Q: What does PBEsol give for Y3Sc2GaN6 [P3m1]?
A: The formation energy is -1.6 eV per atom.

Task: estimate the r2SCAN result for YV3B4O12 [R32].
Answer: net magnetic moment 0.1 μB per atom

Q: What does PET-MAD-S 1.6 (machine-learned potential) give for InN (uniaxial [0001] strain of -0.5%) (remark: without LO-TO splitting)?
A: The highest zone-center phonon frequency is 570 cm⁻¹.
In the lab, InN (F-43m) shows a highest zone-centre phonon of 457 cm⁻¹ (film, Raman scattering).

Task: estimate the GFN1-xTB (tight binding) result for γ-Si3N4 [Fd-3m].
Answer: energy relative to the I-43d structure -37.39 meV/atom

Task: estimate the SevenNet-0 (machine-learned potential) result for Zn2SSe [R-3m].
Answer: elastic constant C44 26.49 GPa, Poisson's ratio (Hill average) 0.341, longitudinal speed of sound in a polycrystal 4.670 km/s, transverse speed of sound in a polycrystal 2.296 km/s and elastic Debye temperature 292.8 K

Q: What does MS2 give for ordered AlP0.5As0.5 [R3m]?
A: The volume is 22 Å³ per atom.

Task: estimate the PBEsol result for Y2InGaO6 [P-6m2] (biaxial ε_∥ = +3%, (0001) plane).
Answer: calculated smallest direct gap 2.674 eV

Q: What does LDA give for CuZr [Pm-3m] (+1.5% biaxial strain in the (111) plane)?
A: The lattice constant a is 3.208 Å, the density is 7.788 g/cm³, the mean distance to the nearest neighbour is 2.723 Å, the shortest distance from Cu to its first shell of neighbours is 2.723 Å and the longest distance from Cu to its first shell of neighbours is 2.796 Å.
Measurements on unstrained CuZr (amorphous) find a density of 7.3 g/cm³ (metallic glass). Measurements on unstrained CuZr (Pm-3m) find a = 3.262 Å (experimental value quoted from Pearson's handbook).

Q: What does mBJ give for CoNiF4 [Cmmm] (biaxial ε_∥ = +2.4%, (001) plane)?
A: The net magnetic moment is 0.2 μB per atom.

Task: estimate the mBJ result for Cd4Mg3ZnTe8 [I-4m2] (external pressure of 1 GPa).
Answer: hole mass (harmonic mean over directions) 0.385 m_e

Task: estimate the LDA result for a freestanding sheet of Sc2Ge2Se5 (biaxial strain ε_∥ = -1%).
Answer: energy relative to the unstrained cell 1.926 meV/atom and mean in-plane stress, positive in tension -1.925 N/m

Task: estimate the HSE06@PBE result for CdAgPO4 [Cmcm].
Answer: calculated band gap 2.7 eV